Computed values

crystal	symmetry	system	expt.	functional	remark	result
TiW	Cmmm, #65	[010]–[100] shear strain: +1.2%	-	PBEsol	-	electronic density of states near the Fermi level (within about 0.2 eV) 1.355 states/eV per atom; mean carrier speed at the Fermi energy 4.163 10⁵ m/s; strain energy 0.533 meV per atom; shearing stress (τ) 0.932 GPa
Mg4ReN4	P-43m, #215	biaxial ε∥ = +1.5%, (001) plane	-	PBEsol	-	magnetic moment per atom 0.21 Bohr magnetons per atom
TlGaTe2	-	2D sheet, -0.75% in-plane uniaxial strain perpendicular to the shortest lattice vector	-	revPBE	doubtful	electron affinity χ 3.87 eV
PbSc2B2O7	R32, #155	-	-	PBE	doubtful	electron effective mass m* 1.95 m_0
ordered Ge0.125Si0.875C	P3m1, #156	ε_[0001] = -1.5%, uniaxial	-	GFN1-xTB (tight binding)	-	theoretical minimum vertical band gap 3.251 eV
In3As2Sb	P3m1, #156	-	-	WC	-	volume 30.1 A^3/atom
PbGeO3	Pm-3m, #221	-	bulk modulus 196 GPa (powder, Birch-Murnaghan fit to diamond-anvil-cell P-V data)	MACE-MPA-0 (machine-learned potential)	-	B0 172 GPa
ordered Cd0.5Zn0.5Se	P3m1, #156	at a pressure of 6 GPa	-	PBE+D3(BJ)	-	lowest zone-centre optic mode frequency (negative when imaginary) 21.35 cm^-1